Calculated properties

According to r²SCAN, CdI2-type VCl2 has a lattice parameter along the a axis of 3.579 angstrom and a lattice constant c of 6.109 angstrom. In experiments on it, a = 3.601, c = 5.835 Å (CdI2 type).
At the RPBE level, scheelite-type LiGdF4 shows a lattice parameter along the a axis of 5.371 angstrom and a lattice constant c of 11.213 angstrom.
According to vdW-DF2, orthorhombic perovskite SmFeO3 has a lattice parameter along the a axis of 5.813 angstrom, a b-axis lattice constant of 7.854 angstrom and a lattice constant c of 5.494 angstrom. Experimentally, it has a = 5.592, b = 7.706, c = 5.398 Å (diffraction, on the paper's own axes).
According to r2SCAN+D4, hexagonal CaZnOS (space group P63mc) has a lattice parameter along the a axis of 3.739 angstrom and a lattice constant c of 11.283 angstrom. In the lab, it shows a = 3.757 Å (hexagonal).
According to r²SCAN, tetragonal scheelite BiVO4 (space group I41/a) has a lattice parameter along the a axis of 5.121 angstrom and a lattice constant c of 11.624 angstrom. As measured, it has a = 5.147, c = 11.722 Å (tetragonal scheelite type).
According to r2SCAN0, Be2C (space group Fm-3m) has a lattice parameter along the a axis of 4.304 angstrom. As measured, it has a = 4.33 Å (CaF2 type).
At the HSEsol level, tetragonal UB4 (space group P4/mbm) shows a lattice parameter along the a axis of 7.042 angstrom and a lattice constant c of 3.972 angstrom. Experiment gives UB4 (P4/mbm) a = 7.08, c = 3.978 Å (ThB4 type, X-ray diffraction).
According to LDA, Heusler Ru2MnGe has a lattice parameter along the a axis of 5.881 angstrom. Measurements on it find a = 5.985 Å (powder).
At the HSEsol level, Nb3Se5Cl7 (space group P21/m) shows a lattice parameter along the a axis of 8.163 angstrom, a b-axis lattice constant of 12.523 angstrom, a lattice constant c of 8.263 angstrom and a lattice parameter β of 110.21 deg.
At the HSEsol level, hexagonal CeNi2Al3 (space group P6/mmm) shows a lattice parameter along the a axis of 5.304 angstrom and a lattice constant c of 3.978 angstrom. As measured, it has a = 5.28, c = 4.04 Å (CaCu5 type superstructure).
At the PBEsol level, Heusler Ni2VSn (space group Fm-3m) shows a lattice parameter along the a axis of 5.962 angstrom. In the lab, it shows a = 6.035 Å (diffraction).
According to HSEsol, Bi4Ge3O12 (space group I-43d) has a lattice parameter along the a axis of 10.462 angstrom. Experimentally, Bi4Ge3O12 (I-43d) has a = 10.527 Å (eulytite type).
At the revPBE level, EuIrGe3 (space group I4mm) shows a lattice parameter along the a axis of 4.484 angstrom and a lattice constant c of 10.195 angstrom. When it is measured, a = 4.43, c = 10.041 Å (tetragonal BaNiSn3-type, powder XRD).
At the r2SCANh level, monoclinic GaCl3 (space group C2/m) shows a lattice parameter along the a axis of 12.362 angstrom, a b-axis lattice constant of 6.952 angstrom, a lattice constant c of 7.200 angstrom and a lattice parameter β of 126.53 deg.
At the PBEsol level, Y3Sc2Al3O12 (space group Ia-3d) shows a lattice parameter along the a axis of 12.293 angstrom. Experimentally, it has a = 12.324 Å.
According to MS2, tetragonal Na3WO4Cl (space group P4/nmm) has a lattice parameter along the a axis of 7.467 angstrom and a lattice constant c of 5.307 angstrom. Measurements on it find a = 7.518, c = 5.36 Å (293 K, diffraction).
At the r²SCAN level, orthorhombic LiClO4 (space group Pnma) shows a lattice parameter along the a axis of 8.653 angstrom, a b-axis lattice constant of 6.776 angstrom and a lattice constant c of 4.826 angstrom. Experimentally, it has a = 8.645, b = 6.851, c = 4.825 Å (173 K, diffraction, on the paper's own axes).
At the rVV10 level, Nb2SnC MAX phase (space group P63/mmc) shows a lattice parameter along the a axis of 3.294 angstrom and a lattice constant c of 13.960 angstrom. Measurements on it find a = 3.24, c = 13.8 Å (MAX phase).
At the HSE06+D3 level, monoclinic NaB3O5 (space group P21/c) shows a lattice parameter along the a axis of 8.867 angstrom, a b-axis lattice constant of 11.038 angstrom, a lattice constant c of 12.029 angstrom and a lattice parameter β of 90.07 deg.
According to HSE06, rhombohedral CsGeCl3 (space group R3m) has a lattice parameter along the a axis of 7.806 angstrom and a lattice constant c of 9.665 angstrom.
According to HSE06+D3, rock-salt YbS (space group Fm-3m) has a lattice parameter along the a axis of 5.593 angstrom. In experiments on YbS (Fm-3m), a = 5.686 Å (polycrystal, 300 K, X-ray diffraction).
At the r2SCAN+D3 level, cubic Laves phase YIr2 shows a lattice parameter along the a axis of 7.509 angstrom. In experiments on it, a = 7.5 Å (diffraction).
According to HSE06+D3, monoclinic KBaB5O9 (space group P21/c) has a lattice parameter along the a axis of 6.654 angstrom, a b-axis lattice constant of 14.404 angstrom, a lattice constant c of 8.361 angstrom and a lattice parameter β of 104.84 deg.
At the HSE06 level, C14 NbFe2 shows a lattice parameter along the a axis of 4.957 angstrom and a lattice constant c of 8.074 angstrom. When NbFe2 (P63/mmc) is measured, a = 4.82, c = 7.87 Å (Laves, phase within Nd-Fe-B magnet alloy).
At the r²SCAN level, tetragonal MnSn2 (space group I4/mcm) shows a lattice parameter along the a axis of 6.733 angstrom and a lattice constant c of 5.577 angstrom. In experiments on it, a = 6.66 Å (tI12).
At the rev-vdW-DF2 level, rhombohedral TlBiS2 (space group R-3m) shows a lattice parameter along the a axis of 4.125 angstrom and a lattice constant c of 22.050 angstrom. When it is measured, a = 4.15 Å (rhombohedral, hexagonal axes).
At the PBE level, ScAu2 (space group I4/mmm) shows a lattice parameter along the a axis of 3.568 angstrom and a lattice constant c of 8.819 angstrom. As measured, it has a = 3.508, c = 8.725 Å (MoSi2 type).
At the PBE0 level, hexagonal TaFe2 (space group P63/mmc) shows a lattice parameter along the a axis of 4.941 angstrom and a lattice constant c of 8.027 angstrom. As measured, TaFe2 (P63/mmc) has a = 4.81, c = 7.85 Å (hexagonal).
According to revTPSS, orthorhombic Ag2SO4 (space group Fddd) has a lattice parameter along the a axis of 5.520 angstrom, a b-axis lattice constant of 11.214 angstrom and a lattice constant c of 12.473 angstrom. Measurements on it find a = 5.82 Å (oF56, on the paper's own axes).
According to HSE06, chalcopyrite CuAlSe2 has a lattice parameter along the a axis of 5.637 angstrom and a lattice constant c of 11.043 angstrom. Experimentally, CuAlSe2 (I-42d) has a = 5.61 Å (298 K).
At the r2SCAN0 level, Cr2SiO4 (space group Fddd) shows a lattice parameter along the a axis of 5.663 angstrom, a b-axis lattice constant of 9.658 angstrom and a lattice constant c of 11.134 angstrom. Experimentally, it has a = 5.7, b = 9.585, c = 11.165 Å (diffraction, on the paper's own axes).
At the HSE06 level, Cr3Si-type Nb3Al shows a lattice parameter along the a axis of 5.167 angstrom. Measurements on it find a = 5.186 Å (A15, ceramic, sintered).